Calculations on Al₃S₄ (space group C2/m, No. 12) (using the Sc₃S₄ cell parameters) with vdW-DF2 yield a density of states N(E) averaged over approximately EF ± 0.2 eV of 0.207 states/eV per atom. With SevenNet-0 (machine-learned potential), we obtain for BiGa₂Pd₈ (space group C2/m, No. 12) an arithmetic mean of the Voigt and Reuss shear moduli of 25.46 GPa, a Hill Young's modulus EH of 71.34 GPa, a Poisson's ratio (Voigt–Reuss–Hill average) of 0.401, a polycrystalline longitudinal elastic wave velocity vl of 3.721 km/s, a vt (polycrystal) of 1.513 km/s and a θD from the mean sound velocity of 201.2 K. Calculations on MoFe₃Nb₂ (space group R-3m, No. 166) with DFT (r2SCAN) yield a mean atomic volume of 14 Å³ per atom. With DFT-PBEsol, we obtain for MoTi₂Ge₂Si₄ (space group C222, No. 21) ((100) in-plane biaxial strain of +1.5%, no out-of-plane cell relaxation) a density of states N(E) averaged over approximately EF ± 0.2 eV of 0.320 states/eV per atom, an E_strain of 8.305 meV per atom and a mean in-plane stress σ∥ (positive = tensile) of 6.095 GPa. With RPA@r2SCAN, we obtain for nickel(IV) oxide (space group I4₁/amd, No. 141) an energy relative to the P-3m1 phase of 267.4 meV per atom. Calculations on Ti₂ZrCr₂CO₄ (space group Imm2, No. 44) (using the Cr₂ZrTi₂CN₄ cell parameters) with MS-PBEl (remark: doubtful) yield a density of states N(E) averaged over approximately EF ± 0.2 eV of 0.487 states/eV per atom, a spin polarization near EF of 4.54 % and a maximum site-projected spin moment of 2.855 μ_B. Calculations on Co₃YPu₄ (space group I4/mcm, No. 140) with BEEF-vdW (remark: doubtful) yield a density of states N(E) averaged over approximately EF ± 0.4 eV of 2.668 states/eV per atom, a spin polarization near EF of 77.89 % and a maximum site-projected spin moment of 5.453 μ_B. Calculations on InNd₂NO₃ (space group I4mm, No. 107) with hybrid DFT (HSE06) yield a calculated VBM–CBM gap of 2.3 eV. With GW (G₀W₀@r2SCAN), we obtain for orthorhombic strontium tin oxide (space group Pnma, No. 62) (applied [001]–[010] shear of +5.4%) a calculated VBM–CBM gap of 3.9 eV. Measurements on unstrained SrSnO3 (orthorhombic perovskite, Pnma) find a band gap of 4.27 eV (indirect). With hybrid DFT (HSE06), we obtain for BaCu2O2 (space group I41/amd) a mean atomic volume of 17 Å³ per atom. When it is measured, the volume is 16.48 Å³/atom (diffraction). Calculations on Ba2MgMnO6 (space group Fm-3m) with rMS-RPBEl yield a density of states N(E) averaged over approximately EF ± 0.2 eV of 0.859 states/eV per atom, a spin polarization near EF of 96.32 % and a maximum site-projected spin moment of 2.104 μ_B. With DFT-PBEsol, we obtain for ordered Ba₁.₅Ca₀.₅SnO₄ (space group P-3m1, No. 164) (remark: doubtful: two programs disagree under PBEsol) a harmonic average of the effective mass of holes over crystal directions of 1.068 mₑ. With vdW-DF2, we obtain for Ni6CoSi7 (space group P4/mmm) (-1.5% biaxial strain in the (100) plane) a density of states N(E) averaged over approximately EF ± 0.4 eV of 0.368 states/eV per atom. Calculations on YScO3 (space group Pnma) (+0.5% uniaxial strain along [100]) with hybrid DFT (HSE06) yield a calculated VBM–CBM gap of 6.3 eV. In experiments on YScO3 (phase not stated), the band gap is 5.8 eV (film, co-sputtered on Ge). With DFT-PBEsol, we obtain for Mo₃TiN₄ (space group P2/m, No. 10) a mean atomic volume of 10 Å³ per atom. With DFT (r2SCAN), we obtain for Zr7Rh6 (space group R-3m) a mean atomic volume of 18 Å³ per atom.